Calculated properties

1. triphylite (lithium ferrophosphate), cell and ions relaxed in r2SCAN+U: r2SCAN with its own U and V spin moment of Fe 3.49 μB [lab value: ordered moment 4.09 μB (olivine, orthorhombic, for Fe, quoted from earlier work)]
2. δ-tantalum mononitride (Fm$\bar{3}$m): revPBE volume 10.9 Å³/atom [lab value: TaN (P6/mmm): volume 11.31 Å³/atom (diffraction)]
3. ErSi (erbium monosilicide) (Cmcm): vdW-DF-cx lattice constant a 4.193 Å, lattice constant b 10.354 Å, lattice constant c 3.777 Å [lab value: a = 4.19, b = 10.35, c = 3.78 Å (diffraction, on the paper's own axes)]
4. pyrite-type SiP2 (Pa-3): SCAN formation energy -0.14 eV/atom
5. YAB (yttrium aluminum borate): r2SCAN, Reuss's bound, as under hydrostatic pressure bulk modulus 196 GPa
6. K2Ca(CO3)2 (R-3m): PET-OMat, Reuss's bound at 300 K, on a structure that the potential relaxed and DFT didn't bulk modulus 35 GPa [lab value: bulk modulus 48.8 GPa (single crystal, 298 K, single-crystal synchrotron XRD in helium to 6 GPa)]
7. Ni$_2$Mo$_3$O$_8$ (P6$_3$mc): HSE06+D3 (remark: D3 may have made this false) spin moment of Ni 1.71 μB [lab value: ordered moment 1.1 μB (hexagonal, polar honeycomb M2Mo3O8 type, single crystal, for Ni, 2 K, single-crystal neutron diffraction)]
8. K$_2$Mn(SO$_4$)$_2$·2H$_2$O (P$\bar{1}$): r2SCANh calculated least direct gap 5.55 eV
9. B2 RuGa: vdW-DF3-opt2 volume 13.6 Å³/atom [lab value: volume 13.64 Å³/atom (diffraction)]
10. EuPO$_4$ (europium(III) phosphate) (P2$_1$/c): B3LYP volume 12.2 Å³/atom [lab value: volume 11.57 Å³/atom (diffraction)]
11. rock salt europium(II) selenide (Fm$\bar{3}$m): r²SCAN formation energy -2.33 eV/atom [lab value: formation enthalpy -450.4 kJ/mol (298.15 K, derived from mean atomisation enthalpy, Knudsen effusion mass spectrometry)]
12. perovskite potassium trifluoronickelate: BLYP (remark: in its own antiferromagnetic order) magnetic moment 0.00 μB/atom
13. hcp yttrium (P6$_3$/mmc): r²SCAN cohesive energy 4.13 eV per atom [lab value: cohesive energy 431 kJ/mol (enthalpy of atomization)]
14. EuIG garnet: PBE0 calculated band gap 3.59 eV
15. gadolinium orthoaluminate perovskite (Pnma): LDA (remark: of the electrons alone, at long wavelengths) refractive index 2.14, birefringence 0.0346
16. LaOs$_2$ (P6$_3$/mmc): r²SCAN lattice constant a 5.344 Å, lattice constant c 9.326 Å [lab value: a = 5.419, c = 9.083 Å (MgZn2 type (C14))]